Calculated properties

Formula & Symmetry & System & Method & Remark & Result & experiment \\
\hline
Ti4Co7Ni & P2/m & - & EAM (force field) & - & Debye characteristic temperature from elastic data 439.1 K & - \\
tetragonal LiAlSe2 & I-42d & - & DFT-HSE06 & - & calculated smallest valence-to-conduction band gap at the same k-point 3.968 eV & LiAlSe2 (Pna21): band gap 3.6 eV (powder, optical band gap) \\
tetragonal Zr2PdAu3 & P4mm & - & MACE-MPA-0 (machine-learned potential) & - & wavenumber of the lowest-lying optical phonon at the Brillouin zone centre (negative if imaginary) 69.48 cm⁻¹ & - \\
rhombohedral ordered In0.5Al0.5P0.5As0.5 & R3m & -0.5% biaxial strain in the (0001) plane & PET-MAD-S 1.6 (machine-learned potential) & - & strain energy 0.514 meV/atom; average in-plane stress (tensile positive) -0.699 GPa & - \\
cubic LiTaIrAl & F-43m & - & DFT-HSE06 & doubtful: it includes the strain energy of another functional's geometry & enthalpy of formation -0.8 eV atom⁻¹ & - \\
tetragonal Cu2IrZn & P4/mmm & - & DFT-r2SCAN & without LO-TO splitting & highest Γ-point phonon frequency 239 cm⁻¹ & - \\
tetragonal Cu2TlAlSe4 & I-4 & - & DFT-r2SCAN & - & volume 24 Å³/atom & - \\
orthorhombic Zn3Si & Pmmm & - & RPA@r²SCAN & doubtful: it includes the strain energy of another functional's geometry & enthalpy of formation 0.2 eV atom⁻¹ & - \\
trigonal Cd2OS & P3m1 & at 2 GPa & DFT-PBEsol & without LO-TO splitting & highest Γ-point phonon frequency 424 cm⁻¹ & - \\
trigonal Mn2RuC6P6 & P-31m & - & DFT-HSE06 & not the ground state; without LO-TO splitting & highest Γ-point phonon frequency 1336 cm⁻¹ & - \\
orthorhombic HfNb5 & Cmmm & on the lattice of TaNb5 & DFT-r2SCAN & - & wavenumber of the lowest-lying optical phonon at the Brillouin zone centre (negative if imaginary) 93.48 cm⁻¹ & - \\
SrCaLa2Pt & P4/mmm & - & MACE-MPA-0 (machine-learned potential) & - & enthalpy of formation -0.4 eV atom⁻¹ & - \\